Calculated properties

When K2NiF4-type PbBa2O4 is calculated with PET-OMat-S (machine-learned potential), the volume per atom is 18.5 Å³/atom. When it is measured, the volume is 17.53 Å³/atom (diffraction).